Co2Au3In2Bi in Pmm2, P = 12 GPa by r2SCAN => net spin moment 0.4 Bohr magnetons per atom
CaAl2As2 in P63/mmc by r2SCAN => G_Hill 45.40 GPa, modulus of elasticity (Hill average) 110.3 GPa, C11 131.6 GPa, C12 34.13 GPa, C13 31.76 GPa
HfTaFe4 in P-3m1 by optB86b-vdW+SOC => net spin moment 1.0 Bohr magnetons per atom
C10H8N6 in P21, P = 0.5 GPa by rVV10 => mean atomic volume 10 A^3/atom; vs experimental value: C10H8N6 (P21) at ambient pressure: volume 9.85 Å³/atom (296 K, diffraction)
Ag2AlInS2Te2 in C2 by HSE06 => calculated Eg 1.6 eV
Li2Ba2SbBi in P-6m2 by PBEsol => mean atomic volume 31 A^3/atom
LuNiPb in P63mc, P = 4 GPa by r2SCAN => cell length a 4.444 Å, unit-cell edge length c 6.913 Å, crystal density 12.38 g/cc, mean nearest-neighbour (NN) spacing 2.705 Å, minimum distance from Pb to its nearest neighbors 2.631 Å, maximum first-shell bond length around lead 3.154 Å
layered hexagonal MgMoN2, +0.5% uniaxial deformation along [11-20] by HSE06 => cell length a 2.893 Å, unit-cell edge length c 10.49 Å, crystal density 6.455 g/cc, mean nearest-neighbour (NN) spacing 2.111 Å, minimum distance from Mg to its nearest neighbors 2.144 Å, maximum first-shell bond length around magnesium 2.149 Å; vs experimental value: unstrained MgMoN2 (P63/mmc): a = 2.911, c = 10.55 Å (298 K, diffraction)
Zr4Pd3Au in Pm by MACE-MPA-0 (machine-learned potential) => E_form -0.6 eV per atom
Ga4C2SSe in I-4 by HSE06 => electron effective mass 0.31 m_e
Ta9Cu in Cmmm, same cell size and shape as V9Cu by PBEsol => average DOS within approximately ±0.2 eV of the Fermi level 0.803 states/eV per atom
In2Ga2P3As in Pm, +0.75% (001) biaxial strain by SevenNet-l3i5 (machine-learned potential) => mean atomic volume 25 A^3/atom
K3Ag3SbAs in R3m by evGW0@PBEsol => E_onset (α = 10 μm⁻¹) 2.293 eV, R(589 nm) 31.30 %, n(589 nm) 3.505, optical constant k at λ = 589 nm 0.337, n(193 nm) 0.981, optical constant k at λ = 193 nm 1.278
Ni2Mn in P-3m1 by RPA@PBEsol (remark: not the ground state; doubtful: it includes the strain energy of another functional's geometry) => E_form 0.1 eV per atom
Mo2C (dimolybdenum carbide) in Pnma by r2SCAN => crystal density 9.073 g/cc, mean nearest-neighbour (NN) spacing 2.112 Å, cell length a 10.50 Å, b-axis length 3.047 Å, unit-cell edge length c 4.668 Å, average Mo-site bond length (3 nearest neighbors) 2.116 Å; vs experimental value: Mo2C (hexagonal, P63/mmc): density 9.12 g/cm³ (theoretical density)
CoHgF2 in R-3m, spin arrangement: tetrahedral by PBEsol => mean nearest-neighbour (NN) spacing 2.249 Å
RhCuAl2 in P4/mmm by LDA => mean atomic volume 13 A^3/atom
Mn2PtPdNi2 in P4/mmm, P = 4 GPa by PBEsol+DMFT => highest long-lived on-site d-electron moment in the paramagnetic (PM) phase 3.744 μB, maximum short-time (τ = 0) d-shell moment 3.862 μB
YAsO4 (yttrium arsenate) in P21/c by PBEsol => mean atomic volume 11 A^3/atom; vs experimental value: YAsO4 (I41/amd): volume 12.40 Å³/atom (diffraction)
Cs3K3H4F2 in C2 by HSE06 (remark: doubtful) => directional harmonic mean hole mass ⟨1/mh*⟩⁻¹ 1.342 m_e
BaSiH6 in Fm-3m by r2SCAN => mean atomic volume 17 A^3/atom
Ge3Sn2S3Te2 in Cm by r2SCAN (remark: doubtful: it includes the strain energy of another functional's geometry) => E_form -0.2 eV per atom
AlB2-type titanium diboride, [1-100]–[11-20] shear strain: +2.25% by SevenNet-0 (machine-learned potential) => energy relative to the unstrained structure 1.750 meV/atom, shearing stress (τ) 2.903 GPa
Cu3VS3Te in R3m by SevenNet-l3i5 (machine-learned potential) => G_Hill 17.91 GPa, modulus of elasticity (Hill average) 46.97 GPa, C11 61.83 GPa, C12 26.68 GPa, C13 32.58 GPa, C33 66.78 GPa